rhombohedral LaAlO3 (R-3c), +3% biaxial strain in the (11-20) plane / GW (G0W0 from PBEsol) / theoretical minimum direct band gap: 4.865 eV [measured: unstrained LaAlO3 (perovskite, R-3c): band gap = 5.6 eV]
Cd8S5Se3 (#156) / DFT (PBEsol) / theoretical minimum direct band gap: 0.621 eV
W2S3Se (#25), +2% uniaxial strain along [001], other dimensions held / HSE06@PBE / theoretical minimum direct band gap: 1.731 eV
SnSiGe2O8 (#44) / HSE06@PBE / theoretical minimum direct band gap: 3.623 eV
Zn2Ga3AlO8 (#166), -0.75% biaxial strain in the (0001) plane / RPBE / theoretical minimum direct band gap: 3.128 eV
MgSn2GeO4 (Cm) / rev-vdW-DF2 / theoretical minimum direct band gap: 1.233 eV
HfZrSn2S8 (#6), -1% biaxial strain in the (001) plane / HSE06+D3(BJ)-ATM / theoretical minimum direct band gap: 1.963 eV
LiBaBi (#187) / PBE0 / theoretical minimum direct band gap: 1.461 eV
AsTaO4 (#65), on the lattice of SbTaO4 / r2SCAN meta-GGA / theoretical minimum direct band gap: 1.807 eV
BaPO2I (Cmcm) / optB88-vdW / theoretical minimum direct band gap: 2.090 eV
Si2GeO6 (C2) / PBE0@PBE / theoretical minimum direct band gap: 7.465 eV
Sr2ZrSnO6 (#123) / r2SCAN meta-GGA / theoretical minimum direct band gap: 3.446 eV
wurtzite MgTe, -4.5% biaxial strain in the (0001) plane, other dimensions held / GW (G0W0 from PBE) / theoretical minimum direct band gap: 3.997 eV [measured: unstrained MgTe (β, wurtzite, P63mc): band gap = 3.49 eV (direct)]
glaserite-type K3NaCr2O8, -3% uniaxial strain along [0001], other dimensions held / DFT (PBE) / theoretical minimum direct band gap: 2.930 eV
hexagonal InGaO3 (#194), +2% biaxial strain in the (0001) plane / HSE06@PBE / theoretical minimum direct band gap: 3.204 eV [measured: unstrained InGaO3 (β-Ga2O3 type, C2/m): band gap = 3.3 eV (approximate)]
Ga2AlB3N6 (#146), at 1.5 GPa / HSE06@PBE / theoretical minimum direct band gap: 3.202 eV
SnPtS4 (#164), +2.25% biaxial strain in the (0001) plane / DFT-LDA / theoretical minimum direct band gap: 0.966 eV
SnSiC2 (P3m1), -1.2% biaxial strain in the (0001) plane / HSE06 hybrid DFT / theoretical minimum direct band gap: 2.433 eV
Li3BaGaTe4 (#215), on the lattice of Li3SrGaTe4 / HSE06 hybrid DFT / theoretical minimum direct band gap: 2.400 eV
sphalerite (ZnS) / GW (G0W0 from PBE) / theoretical minimum direct band gap: 3.322 eV [measured: band gap = 3.54 eV (sphalerite, 298 K)]
Li2WO4 (#227), -1.2% biaxial strain in the (001) plane / HSE06@PBE / theoretical minimum direct band gap: 6.489 eV
AlBNP (#187) / mBJ / theoretical minimum direct band gap: 1.279 eV
BiTaO4 (#65) / GW (G0W0 from PBE) / theoretical minimum direct band gap: 2.620 eV [measured: BiTaO4 (P-1): band gap = 2.77 eV (powder, UV-visible diffuse reflectance)]
GeBi2SeTe3, sheet / revPBE / theoretical minimum direct band gap: 0.906 eV